DFT results

Experimentally, ZnBaPF (P4/nmm) has a volume of 20.42 Å³/atom (293 K, diffraction). r²SCAN predicts that ZnBaPF (P4/nmm) has a volume per atom of 20.4 A^3/atom. PBEsol gives SrNaBrCl2 (P6_3mc) a volume per atom of 30.1 A^3/atom. r²SCAN predicts that Ag3AsBr6 (C2/m) has a volume per atom of 27.1 A^3/atom. r²SCAN gives Mo2WMg2O8 (Cmc2_1) a volume per atom of 11.0 A^3/atom. In the lab, PdLu (Pm-3m) shows a volume of 20.04 Å³/atom (diffraction). PBEsol predicts that CsCl-type PdLu (Pm-3m) has a volume per atom of 19.5 A^3/atom. r²SCAN predicts that Pb2TlSbS4 (Cm) has a volume per atom of 27.4 A^3/atom. Experiment gives SrAg4Sb2 (R-3m) a volume of 23.19 Å³/atom (295 K, diffraction). r2SCAN+rVV10 gives SrAg4Sb2 (R-3m) a volume per atom of 23.0 A^3/atom. r²SCAN predicts that Zn2InBO3Cl2 (R3) has a volume per atom of 21.9 A^3/atom. Experiment gives PbCl2 (Pnma) a volume of 25.91 Å³/atom (diffraction). r2SCAN+rVV10 gives cotunnite (lead chloride) a volume per atom of 25.8 A^3/atom. r²SCAN predicts that NiCaGeN (P4/nmm) has a volume per atom of 14.7 A^3/atom. r²SCAN gives InPdLa (P-62m) a volume per atom of 24.2 A^3/atom. r²SCAN predicts that VTi2CaNaSiO10 (C2) has a volume per atom of 11.9 A^3/atom.